Simulation summary

Within r2SCAN, a Ga atom occupying a Sn lattice site (Ga_{Sn}) in La₂SnO₅ in Pbam, No. 55 (sublattice concentration 1/4) is found to have a length of lattice vector a of 6.585 angstrom, a unit cell dimension b of 9.622 angstrom, a cell length c of 3.402 angstrom, an average of the 6 shortest interatomic distances from the doping site of 2.088 angstrom and a volume change per atom of -1.124 %. Within PBEsol, the (010) In₄HgSe₃ surface in Pmn2₁, No. 31 (8.0 Å thick layer) is found to have an electron affinity (EA) of 3.66 eV. Within r2SCAN, the (100) Ca₈RhAg₂ surface in C2/m, No. 12 (8.7 Å thick layer) is found to have an electron work function of 2.79 eV. GaB₅P₆ in P3m1, No. 156 was studied in MACE-MPA-0 (machine-learned potential), where its single-crystal elastic constant C44 equals 63.85 GPa, its isotropic Poisson ratio (VRH) equals 0.263 and its Vickers hardness (empirical model) equals 11.26 GPa. Within r2SCAN, a neutral Y vacancy (V_{Y}) in YB in R3̄m, No. 166 (28 atoms/cell) is found to have a DOS within ~0.4 eV of EF of 0.661 states/eV per atom. Within PET-MAD-S 1.6+D3(BJ) (machine-learned potential), 1T-PtS₂ in P3̄m1, No. 164 is found to have a mean atomic volume of 18.5 Å^3/atom. In experiments on PtS2 (P-3m1), the volume is 18.26 Å³/atom (diffraction). PuSF in P4/nmm was studied in PBEsol, where its magnetic moment equals 1.67 μB/atom. the (010) AgAuS₂ surface in C2/m, No. 12 (3.6 Å thick layer) was studied in HISS, where its calculated bandgap equals 0.00 eV. Within rev-vdW-DF2, a 2D form of PtSe₂ in R3̄m, No. 166 (thickness of 3 layers) is found to have an electron affinity (EA) of 4.84 eV. Within r2SCAN, an In atom occupying an Al lattice site (In_{Al}) in Ba₂Pd₆AlAs in R3̄m, No. 166 (sublattice concentration 1/4) is found to have a substitution energy E_sub of 0.71 eV. the (001) Sc₄AsSe₄ surface in I4/m, No. 87 (10.8 Å thick layer) was studied in BEEF-vdW, where its DOS within ~0.2 eV of EF equals 0.317 states/eV per atom. Within MACE-MPA-0 (machine-learned potential), Cd₄SeSTe₂ in Pm, No. 6 is found to have a compression modulus of 38 GPa. Within r2SCAN+D3(BJ)-ATM, Pd₈SnAs₂ in P1̄, No. 2 is found to have a mean atomic volume of 15.7 Å^3/atom. A neutral Cs antisite on the K site (Cs_{K}) in Cs₂KInBr₄ in P2/m, No. 10 (32-atom supercell, elemental reference states) was studied in HSE06 (remark: doubtful: it includes the strain energy of another functional's geometry), where its formation enthalpy equals 0.14 eV. AuCoS₂ in R3̄m, No. 166 was studied in LDA+U (remark: doubtful: the gap is so narrow that the bands may be inverted), where its conduction-band effective mass equals 0.47 mₑ. Within HSE06, a neutral Sc antisite on the Ga site (Sc_{Ga}) in Sc₃RhGa₂ in P4/mmm, No. 123 (24-atom supercell, elemental reference states) (remark: doubtful: it includes the strain energy of another functional's geometry) is found to have a formation enthalpy of 2.10 eV. Within HSE06, the (112̄0) GaAl₄P₂As₃ surface in R3m, No. 160 (4.0 Å thick layer) is found to have an average nearest-neighbor distance ⟨dNN⟩ of 2.341 angstrom, a z_max − z_min of the slab's atomic positions of 2.538 angstrom and a minimum interatomic distance of 2.284 angstrom. Within PBEsol, the (001) Pt₃Ge₂Si₂ surface in C2/m, No. 12 (10.0 Å thick layer) is found to have a DOS within ~0.2 eV of EF of 0.401 states/eV per atom. the (110) Tl₂ZrBr₆ surface in C2/m, No. 12 (11.9 Å thick layer) was studied in HSE06 (remark: doubtful: the cells may differ in a second way, such as a distortion that only some of them made, so their differences needn't come from the stated change), where its calculated bandgap equals 3.78 eV. the (100) Rh₄Zn₃Sb surface in I4/mmm, No. 139 (8.6 Å thick layer) was studied in PBEsol, where its DOS within ~0.2 eV of EF equals 0.494 states/eV per atom. Mg3Cu8Zn in Cm was studied in r2SCAN+SOC, where its DOS within ~0.4 eV of EF equals 0.359 states/eV per atom. Within HSEsol+SOC, the (010) ScBiO₃ surface in P2₁/c, No. 14 (11.1 Å thick layer) is found to have a calculated bandgap of 2.99 eV. Within r2SCAN, RbK₂Br₃ in P3̄m1, No. 164 is found to have a mean atomic volume of 37.8 Å^3/atom. Within r2SCAN, SrPdRuGe₂ in I4̄m2, No. 119 is found to have a length of lattice vector a of 4.205 angstrom, a cell length c of 10.97 angstrom, a theoretical density of 7.542 g/cc, an average nearest-neighbor distance ⟨dNN⟩ of 2.638 angstrom and a minimum interatomic distance of 2.471 angstrom. PbCdSe₂ in P6₃mc, No. 186 was studied in LDA, where its calculated maximum gap around the Fermi energy equals 0.930 eV and its calculated gap between the highest occupied and lowest unoccupied levels equals 0.930 eV. Au₃AgIn₅ in I4̄m2, No. 119 was studied in WC, where its DOS within ~0.2 eV of EF equals 0.336 states/eV per atom. the (110) CoCuInBi surface in Pmc2₁, No. 26 (9.7 Å thick layer) was studied in MACE-MPA-0 (machine-learned potential), where its surface formation energy equals 0.61 J/m^2. Within HSE06, a Zn atom occupying a Hg lattice site (Zn_{Hg}) (next to 2 Se and 2 Te) in Cd₃Hg₂Se₄Te in P1, No. 1 (sublattice concentration 1/6) is found to have a calculated maximum gap around the Fermi energy of 0.752 eV and a calculated gap between the highest occupied and lowest unoccupied levels of 0.752 eV. Within HLE17, the (110) HfZrRuRh surface in F4̄3m, No. 216 (4.6 Å thick layer) is found to have an electron work function of 4.31 eV. Within PBEsol, a neutral Au antisite on the vanadium site (Au_{V}) in V₆AuSi in Pm3̄, No. 200 (32-atom supercell, elemental reference states) is found to have a formation enthalpy of 0.46 eV. the (010) Hf₂NiSi₂ surface in C2/m, No. 12 (5.8 Å thick layer) was studied in HSEsol, where its electron work function equals 4.34 eV. Within PBEsol, the (100) USbSe surface in P4/nmm, No. 129 (6.1 Å thick layer) is found to have a surface formation energy of 0.98 J/m^2.